Calculated properties

[PBEsol] delafossite InCuO2 [R-3m], under 1.5 GPa pressure: computed band gap = 0.40 eV
[PBE+D3] inverse spinel Mg2SnO4 [Imma]: volume = 12.1 Å³/atom
[PBE+D3(BJ)] rhombohedral InGaCdO4 [R3m], shear strain of +6.75% between the [1-100] and [11-20] directions: hole mass (harmonic mean over directions) = 0.884 m_e, energy relative to the unstrained cell = 7.357 meV/atom, shear stress = 2.649 GPa
[PBEsol] WMoSe4, isolated sheet, in-plane uniaxial ε = +3.6%, ⊥ shortest lattice translation: lattice constant a = 3.249 Å, lattice constant b = 5.866 Å, mean distance to the nearest neighbour = 2.520 Å, height between the outermost atoms = 3.303 Å, shortest distance from W to its first shell of neighbours = 2.522 Å, longest distance from W to its first shell of neighbours = 2.543 Å
[EAM (force field)] orthorhombic Fe2CoPt [Cmcm]: lowest optical phonon at the zone centre (negative if imaginary) = 78.79 cm⁻¹
[r²SCAN] Zr2Ti3N5 [I4/mmm]: density = 6.150 g/cm³, mean distance to the nearest neighbour = 2.144 Å, lattice constant a = 3.115 Å, lattice constant c = 22.04 Å, mean distance from the Zr site to its 6 nearest neighbours = 2.213 Å
[PBEsol] Pb4STe3 [Pm]: mean distance from the Pb site to its first shell of neighbours = 3.152 Å
[r²SCAN] tetragonal Ba2SrHf3O9 [P4/mmm]: mean electron mass = 0.49 m_e
[rev-vdW-DF2] brucite-type CdH2O2, ε_[11-20] = +1.5%, uniaxial: volume = 10.1 Å³/atom; vs measured: unstrained CdH2O2 (Cm): volume 9.85 Å³/atom (diffraction)
[GFN1-xTB (tight binding)] trigonal Si2CGe [P3m1], under uniaxial strain of -3.6% in the [0001] direction, other dimensions fixed (remark: without LO-TO splitting): top optical phonon = 715 cm-1
[HSE06@PBE] monoclinic RbTaO3, under uniaxial strain of +3.6% in the [010] direction, other dimensions fixed: computed band gap = 5.24 eV
[PBEsol] hexagonal MnRhGe [P-62m], ε_[1-100] = -2%, uniaxial: density of states within about 0.2 eV of the Fermi level = 0.518 states/eV per atom, spin polarisation near the Fermi level = -36.04 %, largest spin moment on one atom = 3.469 μB, energy relative to the unstrained cell = 2.605 meV/atom, uniaxial stress, positive in tension = -2.719 GPa
[PBEsol] tetragonal MnAlPb [P4/nmm], lattice fixed to that of MnAlGe: mean distance to the nearest neighbour = 2.455 Å, mean distance from the Pb site to its 9 nearest neighbours = 2.698 Å
[PBEsol] cubic Pt7Li [Fm-3m]: Poisson's ratio (Hill average) = 0.333, longitudinal speed of sound in a polycrystal = 4.415 km/s, transverse speed of sound in a polycrystal = 2.211 km/s, elastic Debye temperature = 302.3 K
[LDA] YPt2SnP [P4/nmm] (remark: doubtful: it includes the strain energy of another functional's geometry): energy of formation = -0.87 eV/atom
[PBE+D3(BJ)] orthorhombic InGaAlP3 [Imm2] (remark: without LO-TO splitting): top optical phonon = 434 cm-1
[PET-OMat-S (machine-learned potential)] orthorhombic PbZrO3 [Amm2], ε_[010] = +2%, uniaxial: volume = 15.1 Å³/atom; vs measured: unstrained PbZrO3 (Amm2): volume 14.36 Å³/atom (diffraction)
[r²SCAN] tetragonal Nb2CN [P4/nmm]: volume = 11.0 Å³/atom
[PET-MAD-S 1.6 (machine-learned potential)] trigonal Lu2ScCd9 [P-3m1]: elastic constant C44 = 19.72 GPa, Poisson's ratio (Hill average) = 0.333, longitudinal speed of sound in a polycrystal = 3.249 km/s, transverse speed of sound in a polycrystal = 1.628 km/s, elastic Debye temperature = 193.3 K
[HSE06@PBE] rhombohedral PbSnP2 [R3m], (0001) in-plane biaxial strain of +3% (remark: doubtful: the step to a band edge, which was taken from another method's bands, may not hold here): computed band gap = 0.51 eV
[AM05] YInO3 [R32] (remark: doubtful): hole mass (harmonic mean over directions) = 1.950 m_e
[GFN1-xTB (tight binding)] In2GaAl2P5 [Cm]: shear modulus (Hill average) = 33.07 GPa, Young's modulus (Hill average) = 85.88 GPa, Poisson's ratio (Hill average) = 0.298, Vickers hardness (empirical estimate) = 4.994 GPa, longitudinal speed of sound in a polycrystal = 5.641 km/s, transverse speed of sound in a polycrystal = 3.024 km/s
[LDA] InAlSb2 [P-4m2], +1.5% shear strain between [001] and [110]: mean electron mass = 0.04 m_e
[PBE] H-LaBO3 [P21/m], ε_[001] = +2%, uniaxial: mean electron mass = 2.28 m_e
[PET-OMAD-S (machine-learned potential)] monoclinic W3NbO8 [P2/m]: volume = 11.1 Å³/atom
[PBEsol] orthorhombic SnGe3O8 [Cmmm], ε_[001] = -4.5%, uniaxial: computed smallest direct gap = 1.011 eV
[PET-OMAD-S (machine-learned potential)] monoclinic Ga7BN8 [Pm]: energy of formation = -0.62 eV/atom
[PBE] orthorhombic VTaO4 [Cmmm], ε_[001] = +2.4%, uniaxial: volume = 11.4 Å³/atom
[MACE-MPA-0 (machine-learned potential)] orthorhombic GeS [Pnma] (remark: doubtful: it includes the strain energy of another functional's geometry): energy of formation = -0.26 eV/atom; vs measured: formation enthalpy -69 kJ/mol (298 K)
[GFN1-xTB (tight binding)] 3C-SiC [F-43m], under uniaxial strain of +2% in the [001] direction, other dimensions fixed (remark: without LO-TO splitting): top optical phonon = 667 cm-1; vs measured: unstrained SiC (3C (zinc blende), F-43m): highest zone-centre phonon 797.5 cm⁻¹ (292 K, FTIR reflectance)
[PBEsol] Sr2AlTaO6 [P4/mmm], at 8 GPa: volume = 11.5 Å³/atom
[PBEsol] monoclinic ScGaAl2O6 [Cm]: mean distance from the Sc site to its 6 nearest neighbours = 2.085 Å